Computed values

compound  space group  case  method  remark  top zone-centre optical mode [1/cm]  experiment
In5GaP5Sb  P3m1  -  PET-MAD-S 1.6 (machine-learned potential)  without LO-TO splitting  349  -
ReTa  Cmmm  +1% uniaxial strain along [010], other dimensions held  PET-OMat-S (machine-learned potential)  without LO-TO splitting  191  -
ordered Cd$_{0.5}$Zn$_{0.5}$S$_{0.5}$Se$_{0.5}$  R3m  -  DFT (LDA)  without LO-TO splitting  311  -
zinc-blende InP  F-43m  +3.6% shear strain between [110] and [001]  PET-MAD-S 1.6 (machine-learned potential)  without LO-TO splitting  296  unstrained InP (zinc blende (B3), F-43m): highest zone-centre phonon 306.9 cm⁻¹ (confocal micro-Raman)
SnSeTe  -  free-standing 2D crystal, +3.6% biaxial strain in its plane  DFT (LDA)  without LO-TO splitting  210  -
matlockite-type SrFCl  -  -  DFT (PBEsol)  without LO-TO splitting  311  -
SiIn  Fm$\bar{3}$m  -  DFT (PBE)  without LO-TO splitting  199  -
NbSiBi  P4/nmm  -  DFT (r2SCAN)  without LO-TO splitting  366  -